Computed values

- CuAlTeSe (I2<sub>1</sub>2<sub>1</sub>2<sub>1</sub>): DFT (r2SCAN) (remark: without LO-TO splitting) top zone-centre optical mode 340 cm⁻¹
- Y<sub>2</sub>MgCrO<sub>6</sub> (P-1): r²SCAN+U (remark: has imaginary modes; without LO-TO splitting) top zone-centre optical mode 730 cm⁻¹
- BiRuO<sub>4</sub> (Cmcm): DFT (r2SCAN) (remark: without LO-TO splitting) top zone-centre optical mode 814 cm⁻¹
- Pb<sub>5</sub>Zr<sub>2</sub>Ti<sub>3</sub>O<sub>15</sub> (Pmm2): DFT (r2SCAN) (remark: without LO-TO splitting) top zone-centre optical mode 736 cm⁻¹
- SnV<sub>2</sub>O<sub>6</sub> (C2/m): r²SCAN+U (remark: without LO-TO splitting) top zone-centre optical mode 735 cm⁻¹
- Sr<sub>2</sub>V<sub>3</sub>O<sub>8</sub>(OH) (P2<sub>1</sub>/m): r²SCAN+U (remark: has imaginary modes; without LO-TO splitting) top zone-centre optical mode 3129 cm⁻¹
- CoAuSe<sub>2</sub> (R-3m): DFT (r2SCAN) (remark: has imaginary modes; without LO-TO splitting) top zone-centre optical mode 321 cm⁻¹
- Na<sub>4</sub>HgP<sub>2</sub> (R-3m): r²SCAN+rVV10 (remark: without LO-TO splitting) top zone-centre optical mode 345 cm⁻¹; vs experimental value: highest zone-centre phonon = 350 cm⁻¹ (powder, far-infrared absorption)
- SrNiC2 (Amm2): DFT (r2SCAN) (remark: without LO-TO splitting) top zone-centre optical mode 1518 cm⁻¹
- Cs<sub>2</sub>SnGe<sub>3</sub>O<sub>9</sub> (P6<sub>3</sub>/m): DFT (r2SCAN) (remark: without LO-TO splitting) top zone-centre optical mode 939 cm⁻¹
- Rb<sub>2</sub>Th<sub>2</sub>S<sub>5</sub> (Cmce): r²SCAN+rVV10 (remark: without LO-TO splitting) top zone-centre optical mode 332 cm⁻¹
- 6H-Ru<sub>2</sub>HoBa<sub>3</sub>O<sub>9</sub>: DFT (r2SCAN) (remark: without LO-TO splitting) top zone-centre optical mode 797 cm⁻¹